Simulation summary

DFT (PBEsol) predicts that a substitutional La impurity at the Gd site (La_Gd) in CaCu5-type GdCo5 (1 in 6) (remark: not the ground state) has a unit-cell parameter a of 4.871 angstrom, a cell length c of 3.897 angstrom, a ⟨d⟩ from the doped site to its 18 NNs of 3.062 angstrom and a per-atom volume change ΔV/V0 of 0.871 %.
r2SCAN meta-GGA predicts that CaZn2As2 (P-3m1, no. 164) has a unit-cell parameter a of 4.148 angstrom and a cell length c of 6.994 angstrom. Measurements on it find a = 4.162, c = 7.01 Å (CaAl2Si2 type, X-ray diffraction).
DFT (PBEsol) gives a substitutional vanadium impurity at the Ti site in ordered Zr0.2Ti0.8N (I4/m, no. 87) (1 in 16) a unit-cell parameter a of 6.767 angstrom, a cell length c of 4.285 angstrom, a ⟨d⟩ from the doped site to its 6 NNs of 2.130 angstrom and a per-atom volume change ΔV/V0 of -0.385 %.
DFT (PBE) gives ordered In0.5Ga0.5P0.25As0.75 (R3m, no. 160) a unit-cell parameter a of 4.183 angstrom and a cell length c of 41.01 angstrom.
DFT (PBE) gives Si substituting for Al (4-fold site) in Al2NP (R3m) (25% Si) a unit-cell parameter a of 3.444 angstrom, a cell length c of 17.27 angstrom, an average distance from the impurity site to its closest neighbour of 1.773 angstrom and a per-atom volume change ΔV/V0 of -3.270 %.
DFT (PBEsol) gives a substitutional Ge impurity at the In site (Ge_In) in a sheet of BiInS3 (1 in 7) a unit-cell parameter a of 3.870 angstrom, a thickness d from the bottommost to the topmost atom of 6.303 angstrom, a ⟨d⟩ from the doped site to its 6 NNs of 2.634 angstrom and a relative variation of the area per atom of -0.947 %.
DFT (PBEsol) gives In2Ga4AsSb5 (Pm, no. 6) a unit-cell parameter a of 7.557 angstrom, a length of lattice vector b of 4.367 angstrom and a cell length c of 10.73 angstrom.
DFT (PBE) gives a nanosheet of MoS2 (molybdenum disulphide) a unit-cell parameter a of 3.183 angstrom, an average nearest-neighbor distance of 2.412 angstrom, a thickness d from the bottommost to the topmost atom of 3.125 angstrom and a mean interatomic distance between sulfur and its 3 nearest neighbouring atoms of 2.412 angstrom.
DFT (PBE) gives ordered LiTa0.5Nb0.5O3 (R-3, no. 148) a unit-cell parameter a of 5.210 angstrom and a cell length c of 13.85 angstrom.
r2SCAN meta-GGA gives ordered Hf0.5Zr0.5N (C2/m, no. 12) a unit-cell parameter a of 10.67 angstrom, a length of lattice vector b of 3.219 angstrom, a cell length c of 5.596 angstrom and an angle β between the conventional lattice vectors a and c of 100.1 degrees.
PBE+D3(BJ) predicts that a substitutional Bi impurity at the Te site (Bi_Te) (site 1 of 2) in ordered SnS0.25Se1.25Te0.5 (P3m1, no. 156) (16.7% Bi) has a unit-cell parameter a of 3.859 angstrom, a cell length c of 24.84 angstrom, a ⟨d⟩ from the doped site to its 3 NNs of 3.004 angstrom and a per-atom volume change ΔV/V0 of 1.440 %.
r2SCAN meta-GGA gives cubic Laves phase LuAl2 a unit-cell parameter a of 7.708 angstrom. Measurements on it find a = 7.742 Å (powder XRD).